First-principles data

When Na5Ag2F8 (Immm) is calculated with HSE, the band gap by HSE06 is 0.72 eV.

Experimentally, K3Na(SO4)2 (P-3m1) has a density of 2.7 g/cm³ (glaserite (aphthitalite)). We ran GGA-PBE on K3Na(SO4)2 (P-3m1) and found that its density is 2.55 g/cm³, its energy above competing phases is -1 meV/atom and its cohesive energy is 4.33 eV/atom.

When ThFeI₅Br (P1, #1) is calculated with r²SCAN+U, the magnetic moment is 0.00 μB per atom.

When Zr₃SO₉ (P3̄, #147) is calculated with a learned potential, which relaxed it where DFT didn't, the volume, as a learned potential alone relaxes it is 13.47 Å³ per atom, the formation energy, as a learned potential alone relaxes it is -3.070 eV per atom and the energy above rivals, as a learned potential alone relaxes it is 34 meV per atom.

Measurements on Zr(HPO3)2 (P-3m1) find a volume of 12.89 Å³/atom (diffraction). We ran r²SCAN+D4 on Zr(HPO3)2 (P-3m1) and found that its volume is 12.6 Å³ per atom.

When Y2NiRuO6 (P21/c) is calculated with r²SCAN, the formation energy is -2.55 eV per atom.

When NiBO₃ (R3̄, #148) (compare: mixture) is calculated with RPBE, the volume in RPBE is 8.81 Å³ per atom, the formation energy in RPBE is -1.335 eV per atom and the largest moment on an atom in RPBE is 1.41 μB.

When ScTaC (P3m1) is calculated with rev-vdW-DF2, the formation energy is -0.49 eV per atom.